Formula & Symmetry & Functional & Result & expt. \\
\hline
TlBSe2S & Cc & HSE06 & computed min. direct gap 2.20 eV & - \\
BaS2 & C2/c & r2SCAN & V/N 29.8 Å³/atom & volume 29.04 Å³/atom (diffraction) \\